ReMoO6 in P4mm, tetragonal (on the lattice of WMoO6) was studied in DFT-PBEsol, where its mean nearest-neighbour (NN) spacing equals 1.820 Å and its mean bond length between the Re site and its 5 nearest neighbours equals 1.854 Å.
Within PBE+D3, t-tellurium (+1% uniaxial strain along [1-100]) (remark: doubtful: the gap is so narrow that the bands may be crossed or inverted) is found to have a calculated energy gap of 0.11 eV. Experimentally, unstrained Te (hexagonal, P3121) has a band gap of 0.33 eV.
Within DFT (r2SCAN), ZrWN2 in R-3m, rhombohedral is found to have a N(E) within ~0.2 eV of EF of 0.444 states/eV per atom and an average Fermi velocity of 6.208 10⁵ m/s.
Within DFT-PBE, Cs4SnPI3 in P-6m2, hexagonal (+1.5% uniaxial strain along [0001], other dimensions held) is found to have a stress along the uniaxial loading direction (positive for tension) of 0.691 GPa.
Within r2SCAN+D3(BJ), 2H-tungsten(IV) sulfide (-2.25% uniaxial strain along [11-20], other dimensions held) (remark: without LO-TO splitting) is found to have an ω_max(Γ) of 450 cm^-1. When unstrained WS2 (P63/mmc) is measured, the highest zone-centre phonon is 438.3 cm⁻¹ (powder, 300 K, infrared reflectance).
Within MACE-MPA-0 (machine-learned potential), ordered InP0.5Sb0.5 in R3m, rhombohedral is found to have a G_VRH of 18.27 GPa, a VRH-averaged elastic modulus E of 48.64 GPa, an elastic modulus C11 of 80.54 GPa, an elastic modulus C12 of 36.43 GPa, an elastic modulus C13 of 30.99 GPa and an elastic modulus C33 of 74.44 GPa.
Within DFT (LDA), Cs2LiGaH4F2 in C2/m, monoclinic (+1% uniaxial strain along [001]) is found to have a mean atomic volume of 14.8 Å^3/atom.
ordered Hf0.5Zr0.25Ti0.25S2 in I-42m, tetragonal was studied in hybrid DFT (HSE06), where its calculated Eg (direct) equals 1.636 eV.
KNa2CrO3 in P42/mnm, tetragonal was studied in PBE+U, where its magnetic moment equals 0.00 Bohr magnetons per atom.
K2SbNbO6 in P4/mmm, tetragonal (-0.8% biaxial strain in the (001) plane) was studied in DFT-PBEsol, where its energy relative to the unstrained structure equals 2.620 meV atom⁻¹ and its average in-plane stress (tensile positive) equals -3.620 GPa.
Within DFT-PBE, Nb4Cr2Ga5 in Ibam, orthorhombic is found to have a mean atomic volume of 15.7 Å^3/atom.
Within MACE-MPA-0+D3(BJ) (machine-learned potential), ordered YIn0.5Ga0.5O3 in R3, rhombohedral is found to have a bulk modulus B of 155 GPa.